Computed values

When Sr2CoH5 [P4/nmm] (gap: HSE06, wavelength: 589, thickness: 500) is calculated with an independent-particle absorption spectrum (r²SCAN, shifted to HSE06's gap), the calculated absorption onset offset E_onset − E_g is 0.20 eV, the polarization-dependent absorption edge shift is 0.00 eV, the linear absorption coefficient at a wavelength of 589 nm is 13.22 per μm, the theoretical maximum solar cell efficiency for a film 500 nm thick is 25.9 %, the 589 nm refractive index is 1.89 and the Δn(589 nm) is 0.457. When MnFePt2Sb2 [P-4m2] is calculated with r2SCAN, the total magnetic moment per atom is 1.5 μB per atom. When Ca7Se6Cl2 [P4/mmm] is calculated with r²SCAN+rVV10, the calculated E_gap is 2.5 eV. When VAgRb2Se4 [Fddd] is calculated with PBE, the ρ_calc is 4.10 g/cc and the cohesive energy E_c is 3.35 eV per atom. When TaI3Br2 [P6_3/mmc] is calculated with optB86b-vdW, the average volume per atom is 43 Å3/atom. When CoO2H [P2_12_12_1] is calculated with HSE06, the calculated smallest valence-to-conduction band separation at the same k-point is 3.39 eV. When Al3RhSc2 [R-3m] is calculated with r2SCAN, the average volume per atom is 17 Å3/atom. We ran PBE on IrRe [Pmma] and found that its ΔE_f is -0.3 eV per atom. We ran r²SCAN+U on Co6Li11O18 [P1] and found that its ρ_calc is 4.18 g/cc and its signed distance to the hull of all other phases (positive above) is 49 meV atom⁻¹. When K3SiF7 [R-3] is calculated with PBE, the ρ_calc is 2.51 g/cc, the signed distance to the hull of all other phases (positive above) is 16 meV atom⁻¹ and the cohesive energy E_c is 4.44 eV per atom. When Mn3O5 [P-1] is calculated with PBE+U, the largest site-resolved magnetic moment is 4.07 μ_B, the saturation magnetization is 1.41 T and the ferromagnetic stabilization energy relative to the lowest competing magnetic order is 10 meV per magnetic atom. When rock-salt NpO is calculated with r2SCAN, the largest site-resolved magnetic moment is 3.08 μ_B, the saturation magnetization is 0.00 T, the abs((N_↑ − N_↓)/(N_↑ + N_↓)) at E_F is 0.0 % and the ferromagnetic stabilization energy relative to the lowest competing magnetic order is -69 meV per magnetic atom. When RbReO4 [I41/a] is calculated with optB86b-vdW, the average volume per atom is 19 Å3/atom. When KBF4 [I41/a] is calculated with PBE, the ΔE_f is -3.0 eV per atom. Experimentally, KBF4 (Pnma) has a formation enthalpy of -1884 kJ/mol (298 K, solution calorimetry in hydrofluoric acid). When WK2Br6 [I4/m] is calculated with HSE06, the calculated E_gap is 1.3 eV. When MnCsF4 [P4/mbm] is calculated with r²SCAN+U+rVV10, the average volume per atom is 16 Å3/atom. In experiments on MnCsF4 (P4/nmm), the volume is 16.66 Å³/atom (diffraction). When perovskite FeNaF3 is calculated with r2SCAN, the ρ_calc is 3.75 g/cc, the signed distance to the hull of all other phases (positive above) is 23 meV atom⁻¹ and the cohesive energy E_c is 4.30 eV per atom. We ran HSE06+D3 on claudetite II (As2O3) and found that its calculated E_gap is 4.5 eV. Experiment gives it a band gap of 4.0 eV (monoclinic). We ran PBE on Cr2Tl3K3Se6 [P-62m] and found that its largest site-resolved magnetic moment is 2.72 μ_B, its saturation magnetization is 0.00 T and its ferromagnetic stabilization energy relative to the lowest competing magnetic order is -70 meV per magnetic atom. When ordered K0.5Na0.5Si4 [P3m1] is calculated with r²SCAN+rVV10, the ΔE_f is 0.0 eV per atom. We ran PBE on UAu3Si [I4mm] and found that its total magnetic moment per atom is 0.0 μB per atom. We ran HSEsol on TaLi3Se4 [I-42m] and found that its ΔE_f is -1.1 eV per atom. When CrRbH4 [R3m] is calculated with r2SCAN, the largest site-resolved magnetic moment is 2.05 μ_B, the saturation magnetization is 0.00 T and the ferromagnetic stabilization energy relative to the lowest competing magnetic order is -230 meV per magnetic atom. When TaTl2CsO4 [Imm2] is calculated with HSE06, the ΔE_f is -1.8 eV per atom.